Simulation summary

Hf$_4$S$_3$Zr$_2$ (P-1, No. 2) was studied in HSE06, where its calculated band gap equals 0.00 eV. Fe$_2$KSe$_3$ (Cmcm, No. 63) was studied in HSE06, where its DOS near E$_F$ (about ±0.4 eV) equals 0.299 states/eV per atom, its electron spin polarization in an energy window around E$_F$ equals 73.32 % and its largest atomic spin magnetic moment equals 2.579 Bohr magnetons. Experimentally, it has an ordered moment of 2.1 μB (for Fe, 5 K, neutron powder diffraction). Within r2SCAN+SOC, Sb substituting for Bi (SbBi) in BaBi$_2$Pd$_4$ (P4$_2$/mnm, No. 136) (sublattice concentration 1/8) (remark: doubtful: it includes the strain energy of another functional's geometry) is found to have an energy of substitution of -0.71 eV. Within r²SCAN, AlHg$_2$KS$_4$ (0 0 1) (I222, No. 23) (12.7-Å-thick slab) is found to have a surface energy σ of 0.18 J/m^2. A neutral Ge antisite on the Te site (GeTe) (site 2 of 7) in GeSb$_3$ScTe$_7$ (P3m1, No. 156) (supercell size: 36 atoms) was studied in HSE06, where its calculated HOMO-LUMO gap equals 0.000 eV, its net spin magnetization integrated over the cell equals 0.000 Bohr magnetons and its largest atomic spin magnetic moment equals 0.000 Bohr magnetons. Cr substituting for Si in In2Si2O7 (Fd-3m) (1 in 8) was studied in r²SCAN, where its a equals 9.478 Å, its average bond length at the dopant site (6 nearest neighbors) equals 1.897 Å and its relative change in volume per atom equals 1.466 %. A neutral vacant Ca site (VCa) (6-fold site) in AgCa$_2$O$_8$Rh$_3$ (R3m, No. 160) (supercell size: 56 atoms) was studied in r²SCAN (remark: doubtful: the run may have ended in a false, metastable or unconverged electronic or spin state), where its largest atomic spin magnetic moment equals 0.409 Bohr magnetons. TaIr (Pmma) was studied in vdW-DF-cx, where its DOS near E$_F$ (about ±0.4 eV) equals 0.773 states/eV per atom. In substituting for Sn (site 2 of 2) in AgSn2As3 (Cc) (1 in 12) was studied in r²SCAN, where its a equals 7.394 Å, its b equals 12.91 Å, its cell parameter along the c axis equals 7.367 Å, its average bond length at the dopant site (4 nearest neighbors) equals 2.648 Å and its relative change in volume per atom equals -0.229 %. Ag$_2$KSbSe$_4$ (I-42m, No. 121) was studied in HSE06, where its calculated smallest valence-to-conduction band gap at the same k-point equals 1.832 eV. V2Nb2C3Si (P3m1) was studied in r²SCAN, where its a equals 3.069 Å and its cell parameter along the c axis equals 22.30 Å. Within r²SCAN, CoNiTiZn (1 1 0) (F-43m, No. 216) (10.2-Å-thick slab) is found to have a vacuum work function of 4.54 eV.